DFT results

Within r2SCAN+rVV10, PbFCl-type PbIF is found to have a calculated smallest direct band-gap energy Eg,dir of 2.14 eV. Measurements on BiCl3 (Pna21) find a volume of 27.58 Å³/atom (diffraction). Within HSE06+D3, BiCl₃ [#63] is found to have a mean atomic volume of 24.4 Å^3/atom. ZnTe, doped with 10^16 cm⁻³ Li, grown at 570 °C with anion share 1 was studied in HSE (33% exact exchange) defect energies in mass action, where its log₁₀ of the free-hole density nh in cm⁻³ equals 16.53. Sc₂ZrTiN₄ [#139] was studied in DFT-r2SCAN, where its elastic shear modulus equals 181 GPa and its elastic modulus equals 436 GPa. GaAs with a GaP content of 40%, doped with 10^18.7 Be atoms/cm³ and 10^18 N atoms/cm³, after growth at 600 °C with anion share 0.4 was studied in VASP (PBEsol), where its log₁₀ of the free-hole density nh in cm⁻³ equals 18.70 and its chemical potential excess over saturation equals 0.740 eV. Si: the Si(001) surface with 3 O added, structure 111b45 was studied in DFT-r2SCAN, where its relative energy (starting structure = 0) equals -1.23 eV. Within DFT-r2SCAN, KMgVO₄ [#62] is found to have a net magnetization of 0.00 μB/atom. Experimentally, MgTe (P63mc) has a formation enthalpy of -209.3 kJ/mol, or -1.085 eV/atom (wurtzite, 298 K). wurtzite MgTe was studied in r2SCAN+rVV10, where its E_form equals -1.03 eV/atom. Measurements on CsLuO2 (phase not stated) find a density of 7.8 g/cm³. Within r2SCAN+rVV10, CsLuO₂ [#33] is found to have a density ρ of 6.29 g/cm3, a decomposition energy (negative if stable) of 53 meV per atom and an E_coh of 5.66 eV/atom. BaSn(PO4)2 [C2/m] was studied in DFT-r2SCAN, where its net magnetization equals 0.00 μB/atom. RaAuBi [#187] was studied in r2SCAN+rVV10, where its bulk modulus equals 45 GPa, its elastic shear modulus equals 23 GPa and its elastic modulus equals 58 GPa. LiMgI₃ [#162] was studied in DFT-r2SCAN, where its electronic contribution to the dielectric constant from r2SCAN equals 3.61. LiLaO₂ [#14] was studied in DFT-r2SCAN, where its mean atomic volume equals 13.1 Å^3/atom. SiO₂ (ATS topology) at T = 240 K and p = 2 bar was studied in PBE-D3(BJ), where its energy relative to quartz equals 10.2 kJ/mol per T. TbTh2Al5Ge2 [Cmmm] (no spin) was studied in DFT-r2SCAN, where its E_form equals -0.44 eV/atom. β-ZrNiH (130) [#63] (no spin) was studied in r2SCAN+rVV10, where its work function Φ equals 4.04 eV. Na3Er2Cl9 [R32] was studied in DFT-r2SCAN (remark: 4f moments left out), where its net magnetization equals 0.00 μB/atom. Within DFT-r2SCAN, NaCuO₂ [#12] is found to have a calculated smallest direct band-gap energy Eg,dir of 1.30 eV. 2 nm of TiN with Σ5(210) boundaries lined with Zr and S was studied in our DFT code (PBE) with saddles, where its log₁₀(τ/h) equals 3.83, its solution energy of copper equals 1.37 eV, its copper migration energy equals 0.444 eV and its grain boundary energy (GBE) equals 0.252 J/m^2. Ba₃Ir₄Sb₄ (110) [#217] was studied in r2SCAN+rVV10, where its surface energy equals 0.71 J/m^2. CsPt₂As₂ [#139] was studied in r2SCAN+rVV10, where its density ρ equals 8.79 g/cm3, its E_coh equals 4.31 eV/atom and its DOS at EF equals 0.43 per eV per atom. NaMgH₃ [#148] was studied in DFT-HSE06, where its calculated smallest direct band-gap energy Eg,dir equals 5.07 eV. Within VASP (PBEsol), the Σ5(310) grain boundary in nickel with segregated bismuth is found to have a grain boundary energy (GBE) of 0.071 J/m^2, an energy change on solute segregation of -1.61 eV per solute, an embrittling potency of 1.80 eV per solute and an E_seg (weakest-bound solute) of -1.61 eV. PbF₄ (001) [#139] was studied in DFT-r2SCAN, where its surface energy equals 0.12 J/m^2. AgCu₂I₃ [#44] was studied in r2SCAN+rVV10, where its E_form equals -0.19 eV/atom. 800 °C-grown Ge with 10^20.12/cm³ Ga doping was studied in HSE (25% exact exchange in Si, 33% in Ge) defect energies in mass action (remark: in holes, at the solubility limit), where its log10 doping limit (cm⁻³) equals 20.64. Pb2OSe [Pnma] was studied in DFT-r2SCAN, where its mean atomic volume equals 25.0 Å^3/atom. Within r2SCAN+rVV10, AgBaN [#139] is found to have an E_form of -0.33 eV/atom. hexagonal 4H-SiC with Al at a doping level of 10^20.1 cm⁻³ (growth conditions: 2200 °C, anion share 1) was studied in our DFT code (r2SCAN), where its log₁₀ of the free-hole density nh in cm⁻³ equals 19.57, its decimal logarithm of the solubility in atoms per cubic centimetre equals 20.65 and its chemical potential excess over saturation equals -0.588 eV. Within DFT-r2SCAN, InAs(110) + 1 O + 1 Si (structure 556518) is found to have a relative energy (starting structure = 0) of -1.09 eV. Na2SnO3 [C2/c] was studied in DFT-r2SCAN, where its net magnetization equals 0.00 μB/atom. Within PET-MAD, by classical dynamics, cubic perovskite LiSrH₃ (element: H, temperature: 600, vacancies: 2) is found to have a log10 of the H tracer diffusion coefficient (or its upper bound) at 600 K with 2% H vacancies, from MD with a universal interatomic potential of -6.30 cm²/s, a log σ_ion (or upper bound) for H from uMLIP MD at T = 600 K and 2% H-site vacancy concentration of -1.02 S/cm and an Arrhenius barrier E_act for H diffusion at a vacancy fraction of 2% on H sites, by MD with a universal ML force field of 0.33 eV.